monoclinic HfWO<sub>5</sub> (space group Pm) by PET-OMAD-S (machine-learned potential) (remark: without LO-TO splitting) → highest optical phonon frequency at Γ 889 1/cm
HfTiO4 (space group C2/m), +1.5% biaxial strain in the (001) plane by DFT (PBEsol) (remark: doubtful) → directionally averaged hole effective mass (harmonic mean) 2.660 m₀
monoclinic In<sub>2</sub>Hf<sub>2</sub>O<sub>7</sub> (space group C2/m), +1.5% [010]/[100] shear strain by DFT (PBE) (remark: doubtful: the cell may not be fully relaxed) → theoretical band gap 2.59 eV
tetragonal Sr<sub>2</sub>HfTiO<sub>6</sub> (space group P4/mbm) by rSCAN (remark: doubtful) → directionally averaged hole effective mass (harmonic mean) 1.713 m₀
rhombohedral MgGeO<sub>3</sub> (space group R-3), in the unit cell of MgSiO<sub>3</sub> by DFT (LDA) → lowest zone-center optical phonon frequency (negative if imaginary) 223.4 1/cm, mean high-frequency relative permittivity 3.402, zero-frequency electronic refractive index (directional average) 1.844, birefringence (n<sub>e</sub> − n<sub>o</sub>) -0.056; vs experiment: unstrained MgGeO3 (phase not stated): refractive index = 1.741 (at 589 nm, least principal value)
tetragonal TaNb<sub>2</sub>Co<sub>3</sub> (space group P4/mmm), FM ordering by DFT (r2SCAN) → density of states within about 0.4 eV of the Fermi energy 0.463 states/eV per atom, spin polarization near the Fermi level 38.30 %, largest on-site spin moment 1.662 μB
MgSc2S4 (space group Fd-3m) by DFT (r2SCAN) → average electron effective mass 0.56 m₀
rhombohedral Co<sub>3</sub>PdSi<sub>4</sub> (space group R3), (10-10) plane strained biaxially by +2%, remaining dimensions unchanged by DFT (PBEsol) → density of states within about 0.2 eV of the Fermi energy 0.439 states/eV per atom, strain energy per atom 13.52 meV per atom, average in-plane normal stress (+ tensile, − compressive) 9.114 GPa
rhombohedral PtNi<sub>3</sub>Al<sub>4</sub> (space group R3), in the unit cell of PtNi<sub>3</sub>Ga<sub>4</sub> by LDA (VWN) → density of states within about 0.2 eV of the Fermi energy 0.285 states/eV per atom
monoclinic Al<sub>8</sub>P<sub>7</sub>As (space group Cm), biaxially strained by -1% in the (010) plane by PET-OMAD-S (machine-learned potential) → strain energy per atom 1.998 meV per atom, average in-plane normal stress (+ tensile, − compressive) -1.494 GPa
CdTe by DFT (LDA) → mean atomic volume 33.6 Å^3/atom; vs experiment: volume = 34.01 Å³/atom (diffraction)
VSnS4 (space group P2/m) by LDA (VWN) → density of states within about 0.2 eV of the Fermi energy 0.521 states/eV per atom, spin polarization near the Fermi level 24.26 %, largest on-site spin moment 0.435 μB
orthorhombic Ta<sub>3</sub>Nb (space group Cmmm) by DFT (PBE) → mean atomic volume 18.3 Å^3/atom
rhombohedral MgZn<sub>4</sub>S<sub>5</sub> (space group R3m), uniaxial strain ∥ [11-20]: -3.6% by CHGNet 0.3.0 (machine-learned potential) → mean atomic volume 20.5 Å^3/atom
rhombohedral CaBi<sub>2</sub>SnO<sub>6</sub> (space group R-3) by DFT (PBE) → theoretical minimum direct energy gap 2.743 eV
Cd4CCl4 (space group I4/mmm) by WC (remark: doubtful: it includes the strain energy of another functional's geometry) → ΔH<sub>f</sub> -0.30 eV per atom
c-BN, uniaxial strain ∥ [111]: +1.5% by CHGNet 0.3.0 (machine-learned potential) → lowest zone-center optical phonon frequency (negative if imaginary) 745.2 1/cm
orthorhombic RbNiHfF<sub>7</sub> (space group Cmcm) by PBE+U → ΔH<sub>f</sub> -3.44 eV per atom
tetragonal La<sub>2</sub>ScAlO<sub>6</sub> (space group P4/mmm) by DFT (PBEsol) → directionally averaged hole effective mass (harmonic mean) 0.750 m₀
trigonal Nb<sub>10</sub>FeSn<sub>7</sub> (space group P-31m) by DFT (PBE) → largest on-site spin moment 2.330 μB
orthorhombic Ge<sub>2</sub>N<sub>2</sub>O (space group Cmc2<sub>1</sub>), uniaxial strain ∥ [010]: +2% by DFT (PBEsol) → strain energy per atom 2.023 meV per atom, uniaxial normal stress (compression negative) 2.557 GPa
trigonal SiTe<sub>2</sub> (space group P-3m1), in the unit cell of VTe<sub>2</sub> by DFT (r2SCAN) → density of states at the Fermi level 0.389 states/eV per atom, average Fermi velocity 7.472 10⁵ m/s
ScGeBiSe<sub>4</sub>, two-dimensional crystal by DFT (PBEsol) (remark: doubtful) → ionisation energy 6.24 eV
orthorhombic TiCrP<sub>4</sub> (space group Pnnm) by DFT (PBE) → a 8.243 Å, lattice constant b 12.14 Å, unit-cell edge length c 3.326 Å
monoclinic LaTaO<sub>4</sub> by DFT (PBE) → theoretical minimum direct energy gap 3.600 eV
rhombohedral C (space group R-3m), biaxially strained by -1% in the (0001) plane by GFN1-xTB (tight binding) → mean atomic volume 8.4 Å^3/atom; vs experiment: unstrained C (Fd-3m): volume = 5.67 Å³/atom (303 K, diffraction)
hexagonal W<sub>3</sub>Mo<sub>2</sub>N<sub>5</sub> (space group P-6m2), [11-20] axis strained by +1.6%, remaining dimensions unchanged by DFT (LDA) → density of states within about 0.2 eV of the Fermi energy 0.562 states/eV per atom
Ge2SnN4 (space group R3m) by DFT (PBE) → mean atomic volume 11.4 Å^3/atom
trigonal Cd<sub>6</sub>Te<sub>5</sub>Se (space group P31m), biaxially strained by +0.8% in the (0001) plane by DFT (PBE) → average electron effective mass 0.05 m₀
trigonal YScAlN<sub>3</sub> (space group P3m1), biaxially strained by +1% in the (0001) plane by DFT (PBE) → theoretical band gap 0.39 eV
In10SbP3As6 (space group P1), +4.5% shear strain between [001] and [100] by DFT (LDA) → strain energy per atom 5.841 meV per atom, stress in shear 1.597 GPa
orthorhombic WMoN<sub>2</sub> (space group Pmm2) by PET-OMat-S (machine-learned potential) → compression modulus 353 GPa